Au2HgSnTe4 (gold mercury tin telluride) in I-42m, tetragonal
functional: MACE-MPA-0 (machine-learned potential)
shear modulus (Hill average): 9.04 GPa
Young's modulus (Hill average): 25.17 GPa
elastic constant C11: 45.72 GPa
elastic constant C12: 36.86 GPa
elastic constant C13: 34.82 GPa
elastic constant C33: 45.42 GPa

Na2ZnSnSe4 in I-42m
functional: DFT-PBEsol
mean electron mass: 0.16 electron masses

Hg5SSeTe3 in R3m, rhombohedral
functional: SevenNet-l3i5 (machine-learned potential)
elastic constant C44: 9.65 GPa
Poisson's ratio (Hill average): 0.356
longitudinal speed of sound in a polycrystal: 2.651 km/s
transverse speed of sound in a polycrystal: 1.253 km/s
elastic Debye temperature: 129.9 K

Lu2InSn3O6 in C2/m, -3% biaxial strain in the (010) plane
functional: DFT-HSE06
remark: doubtful
energy relative to the unstrained cell: 21.96 meV/atom

Ca2MgO3 (calcium magnesium oxide) in Immm, orthorhombic
functional: v2-sregTM
calculated band gap: 4.28 eV

In4GaN5 (indium gallium nitride) in R3m, rhombohedral
functional: DFT-HSE06
calculated smallest direct gap: 0.706 eV
hole mass (harmonic mean over directions): 0.194 m_e
observed: Ga0.2In0.8N (alloy, P63mc): band gap 0.98 eV (film, 10 K, photoluminescence)

YAgS2 (yttrium silver sulfide) in C2, monoclinic
functional: DFT-PBEsol
energy of formation: -1.37 eV per atom

zirconium trialuminide in P4/mmm, tetragonal
functional: rSCAN
energy of formation: -0.16 eV per atom
observed: Al3Zr (D023 tetragonal (tI16), I4/mmm): formation enthalpy -206.4 kJ/mol (298 K, solution calorimetry in liquid Al)

CdHgMgSe4Zn in Pm, monoclinic
functional: DSH
calculated band gap: 2.10 eV

Ba2HFI2 in P-4m2, -0.8% uniaxial strain along [110]
functional: DFT (LDA)
volume: 26.3 Å³ per atom

S7SeW2Zr2 in P3m1, trigonal
functional: r2SCAN+D3(BJ)
density of states within about 0.4 eV of the Fermi level: 0.257 states/eV per atom

Sr2BaAl intermetallic in P4mm, tetragonal
functional: AM05
remark: without LO-TO splitting
top optical phonon: 187 cm⁻¹